Calculated properties

When Mg2CdZn5O8 [Cm] (+0.5% isotropic strain within the (001) plane) is calculated with DFT-LDA, the mean electron mass is 0.20 m_e. When Rb3K3Au2O2 [P-4m2] is calculated with GGA-PBE, the lattice constant a is 5.480 Å, the lattice constant c is 10.93 Å, the density is 4.044 g/cm³ and the mean distance to the nearest neighbour is 2.940 Å. We ran r2SCAN meta-GGA on MgZnO2 [R-3m] (-2.25% uniaxial strain along [0001]) and found that its static permittivity is 14.8. We ran TPSS on V2STe2 [P-6m2] (NM calculation) and found that its density of states within about 0.4 eV of the Fermi level is 1.029 states/eV per atom. When BiSbTe3 [P21/m] (+0.5% isotropic strain within the (001) plane) is calculated with PBE+D3(BJ) (remark: doubtful: the gap is so narrow that the bands may be crossed or inverted), the calculated smallest direct gap is 0.131 eV. When B3Al2Sb5 [C2] is calculated with GGA-PBE, the lowest optical phonon at the zone centre (negative if imaginary) is 92.73 cm⁻¹, the mean electronic relative permittivity is 13.77 and the long-wavelength refractive index (mean over directions) is 3.710. When BaSrO2 [R-3m] is calculated with r2SCAN meta-GGA, the volume is 19.2 Å³/atom. We ran GGA-PBE on TaWCr2N2 [P4mm] (remark: doubtful) and found that its volume is 11.0 Å³/atom. We ran GGA-PBEsol on CdSb2TiS6 [R3] (constrained to the MgSb2TiS6 lattice) and found that its mean distance to the nearest neighbour is 2.470 Å and its mean distance from the Cd site to its 6 nearest neighbours is 2.674 Å. When BaTi2O5 [C2/m] (+3% biaxial strain in the (001) plane) is calculated with GGA-PBE, the mean electron mass is 0.98 m_e. When KLaZr2O6 [Pmm2] is calculated with vdW-DF-cx (remark: doubtful), the hole mass (harmonic mean over directions) is 2.027 m_e. When CrB2 [P63/mmc] is calculated with GGA-PBE, the energy of formation is -0.41 eV/atom. In experiments on CrB2 (P6/mmm), the formation enthalpy is -119 kJ/mol, or -0.412 eV per atom (at 298 K, by solute-solvent drop calorimetry).